Within GGA-PBEsol, Ba2MgWS6 in Fm-3m, no. 225 is found to have an atomic volume of 23 A^3/atom.
HfNiSn half-Heusler was studied in PW91, where its atomic volume equals 19 A^3/atom. In the lab, it shows a volume of 18.77 Å³/atom (diffraction).
Within PET-MAD-S 1.6 (machine-learned potential), Mg3ZnO4 in Pm-3m, no. 221 (-1% equibiaxial strain in (001)) is found to have an atomic volume of 9 A^3/atom.
Within DFT-LDA, β-HgS in F-43m is found to have an atomic volume of 25 A^3/atom. When it is measured, the volume is 25.05 Å³/atom (diffraction).
tetragonal SiS2 in I-42d (-4.5% biaxial strain in the (001) plane) was studied in GGA-PBEsol, where its atomic volume equals 21 A^3/atom. Measurements on unstrained SiS2 (I-42d) find a volume of 21.34 Å³/atom (diffraction).
Within GGA-PBE, hexagonal Li3P in P63/mmc is found to have an atomic volume of 15 A^3/atom. In the lab, it shows a volume of 14.63 Å³/atom (167 K, diffraction).
Within GGA-PBEsol, hexagonal close-packed Al is found to have an atomic volume of 16 A^3/atom. In the lab, Al (Fm-3m) shows a volume of 16.60 Å³/atom (diffraction).
Cs2PbCl6 in Fm-3m, no. 225 was studied in GGA-PBEsol, where its atomic volume equals 31 A^3/atom. When it is measured, the volume is 31.57 Å³/atom (diffraction).